DFT results

PtPd2 (I4/mmm) by PET-OMAD-S (machine-learned potential) → elastic constant C44 68.42 GPa, Poisson's ratio (Hill average) 0.400, longitudinal speed of sound in a polycrystal 4.332 km/s, transverse speed of sound in a polycrystal 1.769 km/s, elastic Debye temperature 243.7 K
TiAs2O6F2 (P-3, trigonal) by HSE06+D3(BJ) → lowest optical phonon at the zone centre (negative if imaginary) 95.10 cm⁻¹
1T-HfS2, ε_biax = +1.5% in the (0001) plane, all other strains zero by PET-OMat-S+D3(BJ) (machine-learned potential) → energy relative to the unstrained cell 5.091 meV/atom, mean in-plane stress, positive in tension 2.497 GPa
CsKTl2Pb2 intermetallic (P4mm, tetragonal) by r2SCAN meta-GGA → shear modulus (Hill average) 6.55 GPa, Young's modulus (Hill average) 16.92 GPa, elastic constant C11 26.75 GPa, elastic constant C12 10.49 GPa, elastic constant C13 9.28 GPa, elastic constant C33 15.67 GPa
Zr4S7Te (R3m, rhombohedral), in the Sn4S7Te lattice by r2SCAN meta-GGA → lowest optical phonon at the zone centre (negative if imaginary) 57.17 cm⁻¹
MgAl2O4 spinel (Fd-3m), -2.4% biaxial strain in the (111) plane, other dimensions held by r2SCAN meta-GGA → calculated smallest direct gap 6.643 eV
CaAl2Si2-type Cd2BaAs2 (P-3m1, trigonal), at 2 GPa by r2SCAN meta-GGA → change in volume -3.591 %
MgMoRh2 intermetallic (P4/mmm, tetragonal) by WC (remark: doubtful) → mean Fermi velocity 4.883 10⁵ m/s
TiRuPtCu (Pmmm) by MACE-MPA-0 (machine-learned potential) → formation energy -0.51 eV per atom
TaV2Mo5 (I4/mmm) by r2SCAN+SOC → density of states within about 0.2 eV of the Fermi level 0.508 states/eV per atom
CuSrBaO2Se (I4/mmm, tetragonal), under biaxial strain of +0.5% in the (001) plane by PBEsol+DMFT → largest lasting moment of a d shell in the paramagnet 0.015 μB, largest instantaneous moment of a d shell 0.325 μB, mass enhancement of the quasiparticles 1.001
RuIrNiAl3 intermetallic (P4mm, tetragonal) by r2SCAN meta-GGA → density of states within about 0.2 eV of the Fermi level 0.249 states/eV per atom, Drude plasma energy (mean over directions) 4.662 eV, Drude plasma energy (in the basal plane) 4.952 eV, Drude plasma energy (along c) 4.017 eV, resistivity times mean free path, ρλ (mean over directions) 15.49 10⁻¹⁶ Ω m², resistivity times mean free path, ρλ (in the basal plane) 12.77 10⁻¹⁶ Ω m²
SnGe4Si (Imm2) by DFT-LDA → volume 23.1 Å³ per atom
AgKH2F4 (I422, tetragonal) by mBJ → electron effective mass 0.75 electron masses
SrMgGa4 (P6/mmm) by DFT (PBEsol) → density of states within about 0.2 eV of the Fermi level 0.447 states/eV per atom, Drude plasma energy (mean over directions) 6.693 eV, Drude plasma energy (in the basal plane) 7.415 eV, Drude plasma energy (along c) 4.942 eV, resistivity times mean free path, ρλ (mean over directions) 10.55 10⁻¹⁶ Ω m², resistivity times mean free path, ρλ (in the basal plane) 8.994 10⁻¹⁶ Ω m²
V4CrFe (P4/mmm), +1% biaxial strain in the (001) plane by r2SCAN meta-GGA → strain normal to the (001) plane -0.734 %
magnesium zinc nitride Mg2ZnN2 (I4/mmm, tetragonal), under biaxial strain of -2.4% in the (100) plane by PBEsol on HSE06 bands + SOC → electron mobility at 300 K (mean over directions) 267.1 cm²/(V s), electron mobility at 300 K (in the strained plane, on average) 238.5 cm²/(V s), electron mobility at 300 K (normal to the strained plane) 324.3 cm²/(V s), hole mobility at 300 K (mean over directions) 45.59 cm²/(V s), hole mobility at 300 K (in the strained plane, on average) 67.31 cm²/(V s), hole mobility at 300 K (normal to the strained plane) 2.156 cm²/(V s)
yttrium scandium indium nitride YScInN3 (I4mm, tetragonal), under biaxial strain of +1.6% in the (001) plane by HLE17 → calculated band gap 1.14 eV
zirconium tungsten nitride ZrWN (P31m, trigonal), in the TiWN lattice by DFT (PBEsol) → density of states within about 0.2 eV of the Fermi level 0.285 states/eV per atom
gold tin bismuth antimonide Au3Sn6BiSb2 (C2/m, monoclinic), uniaxial strain ε = +0.75% along [001] by r2SCAN meta-GGA → lowest optical phonon at the zone centre (negative if imaginary) 40.73 cm⁻¹
BaAgAuGa2 intermetallic (Imm2, orthorhombic) by r2SCAN meta-GGA → electron-phonon coupling constant λ 0.496, electrons' mean free path at 300 K 7.059 nm
magnesium cadmium zinc telluride Mg2Cd4ZnTe7 (R3m, rhombohedral) by r2SCAN meta-GGA → formation energy -0.70 eV per atom
Sr2YBiO6 (C2/m) by r2SCAN meta-GGA → electron effective mass 0.52 electron masses
Ga2Te3 (I41md), -1.5% biaxial strain in the (001) plane by DFT (PBEsol) → energy relative to the unstrained cell 2.951 meV/atom, mean in-plane stress, positive in tension -0.945 GPa
LaBiO4 (C2/c) by MACE-MPA-0+D3(BJ) (machine-learned potential) → lowest optical phonon at the zone centre (negative if imaginary) 89.56 cm⁻¹
Sc2ZrTiCu8 intermetallic (I4/mmm, tetragonal), in the Sc2ZrTiAg8 lattice by PET-OMat-S (machine-learned potential) → lowest optical phonon at the zone centre (negative if imaginary) 37.28 cm⁻¹
CuInTe2 (I-42d) by HISS → calculated band gap 1.48 eV; vs experiment: band gap 1.01 eV (chalcopyrite)
calcium beryllium selenide CaBeSe2 (I-42d, tetragonal) by DFT (PBEsol) → volume 21.3 Å³ per atom
HfTa5N6 (P-6m2) by r2SCAN+SOC → volume 10.7 Å³ per atom
In (I4/mmm, tetragonal), uniaxial strain ε = +0.8% along [110] by r2SCAN meta-GGA → calculated band gap 0.00 eV; vs experiment: unstrained In (I4/mmm): band gap 0 eV (a metal, no gap)
NbMo2 intermetallic (Fmmm, orthorhombic) by DFT-LDA → volume 15.7 Å³ per atom
AuCa2O2Br (R-3m, rhombohedral) by MACE-MPA-0 (machine-learned potential) → formation energy -2.17 eV per atom